DFT (PBEsol) run on GeZrSi₂O₈ in I-4m2, no. 119 finished: lowest optical phonon at the zone centre (negative if imaginary) = -72.38 cm⁻¹
DFT (PBEsol) run on CsRbO in F-43m, no. 216 finished: static dielectric constant = 12.9
vdW-DF-cx run on MgZnO₂ in R-3m, no. 166 finished: energy relative to the Fmm2 structure = -92.97 meV/atom
PBE+D3(BJ) run on AgSb₂ in P2₁/c, no. 14 finished: volume = 28.9 Å³/atom
PET-OMat-S (machine-learned potential) run on L11 NiCu in R-3m, no. 166 finished: volume = 11.2 Å³/atom
RPBE run on L12 MnZn₃, ferromagnetically ordered (remark: doubtful: it includes the strain energy of another functional's geometry) finished: formation energy = -0.02 eV/atom
CHGNet 0.3.0 (machine-learned potential) run on Mg3SeTe2 in Imm2, +2.25% biaxial strain in the (010) plane, other dimensions held finished: lowest optical phonon at the zone centre (negative if imaginary) = 44.00 cm⁻¹
rev-vdW-DF2 run on stannous selenide in P6₃mc, no. 186 finished: volume = 34.2 Å³/atom; vs measured: SnSe (Fm-3m): volume 27.27 Å³/atom (diffraction)
PET-OMat-S+D3(BJ) (machine-learned potential) run on zinc germanium dinitride in P2₁/c, no. 14 finished: formation energy = -0.25 eV/atom
DFT (PBE) run on La₃MnAl₂O₉ in P4/mmm, no. 123 finished: net magnetic moment = 0.25 μB/atom
DFT (r2SCAN) run on TiNbAlC in P-6m2, +1.6% biaxial strain in the (0001) plane finished: theoretical band gap = 0.00 eV
DFT (PBE) run on CoPd in C2/m finished: shortest distance from Co to its first shell of neighbours = 2.463 Å, longest distance from Co to its first shell of neighbours = 2.970 Å
PBE+D3(BJ) run on gallium monophosphide finished: volume = 20.7 Å³/atom; vs measured: volume 20.24 Å³/atom (diffraction)
DFT (PBE) run on WFe₂B₄ in Immm, no. 71 (remark: doubtful: it includes the strain energy of another functional's geometry) finished: formation energy = -0.33 eV/atom
PET-OMat-S+D3(BJ) (machine-learned potential) run on Cd₅HgS₆ in Cm, no. 8, biaxially strained by +0.5% in the (001) plane finished: volume = 25.5 Å³/atom
MACE-MPA-0 (machine-learned potential) run on VAlO₃ in R-3, no. 148, biaxially strained by -4.5% in the (0001) plane finished: energy relative to the unstrained cell = 51.38 meV/atom, mean in-plane stress, positive in tension = -19.58 GPa
SevenNet-0 (machine-learned potential) run on CdScGaC₂ in P-4m2, no. 115 (remark: without LO-TO splitting) finished: highest zone-center phonon frequency = 529 cm-1
DFT (PBE) run on LuYTa₂O₈ in P2, no. 3, in the LuScTa₂O₈ lattice finished: theoretical smallest direct gap = 4.385 eV
DFT (PBE) run on V₇Fe₆ in R-3m, no. 166, in the Ta₇Fe₆ lattice (remark: doubtful) finished: density of states within about 0.4 eV of the Fermi level = 1.272 states/eV per atom, spin polarisation near the Fermi level = 5.66 %, largest spin moment on one atom = 1.812 μB
DFT (PBEsol) run on TiNbO₄ in Pmn2₁, no. 31 finished: density of states within about 0.4 eV of the Fermi level = 0.423 states/eV per atom
GFN1-xTB (tight binding) run on InGaAlP₃ in Cm, no. 8, biaxially strained by +0.8% in the (100) plane finished: energy relative to the unstrained cell = 1.212 meV/atom, mean in-plane stress, positive in tension = 1.065 GPa
MACE-MPA-0 (machine-learned potential) run on CdZn2O3 in Cmc21, -1% biaxial strain in the (001) plane finished: volume = 13.6 Å³/atom
DFT (PBEsol) run on Nb5V2C3N4 in Imm2 finished: density of states within about 0.4 eV of the Fermi level = 0.542 states/eV per atom
DFT (PBEsol) run on Al₈C₃Si₃ in Cm, no. 8, biaxially strained by +3% in the (001) plane finished: volume = 15.1 Å³/atom
DFT (PBEsol) run on RhAg₂Cu₂Al₅ in Cm, no. 8 finished: density of states within about 0.2 eV of the Fermi level = 0.257 states/eV per atom
DFT (PBEsol) run on Hf₃P₂S₃ in P-62m, no. 189, biaxially strained by -3% in the (0001) plane finished: density of states within about 0.2 eV of the Fermi level = 0.178 states/eV per atom
PET-OMAD-S (machine-learned potential) run on Ag₆SnGe in Pmm2, no. 25 finished: lowest optical phonon at the zone centre (negative if imaginary) = 34.09 cm⁻¹
MACE-MPA-0 (machine-learned potential) run on Y₂RhZn in P4/mmm, no. 123, biaxially strained by +1.5% in the (001) plane finished: volume = 21.9 Å³/atom
PBEsol+D3(BJ) run on Mg₃ZnSi₂O₈ in R-3m, no. 166 finished: mean electron effective mass = 0.36 m_e
SevenNet-0 (machine-learned potential) run on MgGeSi₂N₄ in I-4, no. 82 (remark: doubtful: it relaxed to a cell whose proportions differ from the given one's by over 8%) finished: elastic constant C11 = 228.0 GPa, elastic constant C12 = 124.7 GPa, elastic constant C13 = 131.6 GPa, elastic constant C33 = 200.9 GPa, elastic constant C44 = -27.59 GPa
SevenNet-l3i5 (machine-learned potential) run on RbAg₄In₆ in P-6m2, no. 187 (remark: without LO-TO splitting) finished: highest zone-center phonon frequency = 113 cm-1
SevenNet-0 (machine-learned potential) run on ScGaO₃ in R-3, no. 148 finished: volume = 11.0 Å³/atom